{"compound": "PbMg16Ti7O32", "space_group": "C2", "method": "r2SCANh", "magnetic moment per atom [Bohr magnetons per atom]": 0.0}
{"compound": "rhombohedral Sc₆O(11-23) surface", "space_group": "R-3, rhombohedral", "method": "r2SCAN+rVV10", "γ_surf [J m-2]": 1.4}
{"compound": "triclinic Nb₈Ti₇ZrSb₈O₄₈(1-10) surface", "space_group": "P1, triclinic", "method": "r2SCAN meta-GGA", "γ_surf [J m-2]": 0.8}
{"compound": "orthorhombic PtZr₂Si₂(110) surface", "space_group": "Immm, orthorhombic", "method": "r2SCAN meta-GGA", "vacuum work function [eV]": 4.7}
{"compound": "perovskite calcium stannate", "method": "r2SCAN+U", "bulk modulus [GPa]": 166, "measured": "bulk modulus = 163 GPa (high-pressure diffraction)"}
{"compound": "DyCuIn", "space_group": "P-62m", "method": "r2SCAN meta-GGA", "average formation energy E_f for a vacancy set [eV]": 1.35}
{"compound": "ilmenite-type ZnGeO3", "space_group": "R-3", "system": "(0001) surface, slab: large", "method": "the study of adsorption in HSE06 (starting from r2SCAN's structures)", "H₂O adsorption energy (HSE06) [eV]": -0.66, "NH₃ adsorption energy (HSE06) [eV]": -0.93, "HSE06 adsorption energy difference (H₂O minus NH₃) [eV]": 0.27}
{"compound": "monoclinic Ti₄CN", "space_group": "P2₁/c, monoclinic", "method": "r2SCAN meta-GGA", "elongation of the Wulff shape": 1.07, "Wulff shape flatness": 1.001, "Wulff-averaged surface energy [J m-2]": 2.63, "ΔEf (5 nm particle) [eV per atom]": -0.847, "particle sphericity from the Wulff construction": 0.95}
{"compound": "monoclinic Th₃LaS₄", "space_group": "C2/m, monoclinic", "method": "r2SCAN meta-GGA", "magnetic moment per atom [Bohr magnetons per atom]": 0.0}
{"compound": "hexagonal AlV₂B₆", "space_group": "P6/mmm, hexagonal", "method": "r2SCAN meta-GGA", "bulk modulus [GPa]": 237}
{"compound": "orthorhombic Ti₃C₂N(103) surface", "space_group": "Immm, orthorhombic", "method": "r2SCAN meta-GGA", "vacuum work function [eV]": 3.7}
{"compound": "CdUF6", "space_group": "Fm-3m", "system": "(100) surface", "method": "the study of adsorption in HSE06+D4 (starting from r2SCAN+rVV10's structures)", "energy of adsorption of CO from the D4-corrected HSE06 hybrid functional [eV]": -0.40}
{"compound": "hexagonal SiAs (silicon arsenide)", "space_group": "P6₃/mmc, hexagonal", "system": "(0001) face, against: water", "method": "HSE06, as a correction to r2SCAN+rVV10", "ionisation potential at the HSE06 level [eV]": 5.04, "depth of the HSE06 conduction band minimum below the vacuum level [eV]": 4.09}
{"compound": "trigonal Tb₂NCl₂", "space_group": "P-3m1, trigonal", "method": "vdW-DF3-opt2", "ΔEf [eV per atom]": -2.2}
{"compound": "monoclinic VInO₂", "space_group": "C2/m, monoclinic", "method": "r2SCAN meta-GGA", "remark": "the magnetic order is undecided", "magnetic moment per atom [Bohr magnetons per atom]": 0.5}
{"compound": "TaNiB", "space_group": "P-62m", "method": "r2SCAN meta-GGA", "ΔEf [eV per atom]": -0.6}